First-principles data

Pb₂ScNaO₆ (#146)
functional: WC
computed lowest direct bandgap: 1.144 eV

MgO2 (Pa-3), -1.5% biaxial strain in the (001) plane, other dimensions held
functional: HSE06
computed lowest direct bandgap: 6.589 eV
expt.: MgO2 (Pa-3): optical gap = 4.41 eV (nanostructure, UV-Vis absorption)

ZnBeTe₂ (#160)
functional: PBEsol
computed lowest direct bandgap: 2.004 eV

CdMgTe₂ (#115)
functional: PBEsol0
computed lowest direct bandgap: 2.832 eV

wurtzite ZnTe, biaxially strained by +2.4% in the (101̄0) plane
functional: DD-r2SCANH
computed lowest direct bandgap: 2.233 eV
expt.: ZnTe (P63mc): band gap = 2.3 eV (nanostructure, micro-photoluminescence of single nanowires at room temperature)

Sn2Cd2SSe3 (R3m)
functional: TASK
computed lowest direct bandgap: 0.935 eV

SnPb₃STe₃ (#160), under uniaxial strain of +2% in the [0001] direction
functional: r2SCAN+rVV10
computed lowest direct bandgap: 0.728 eV

AuAg₃TeSe (#146), biaxially strained by -0.8% in the (0001) plane
functional: revTPSS
computed lowest direct bandgap: 0.644 eV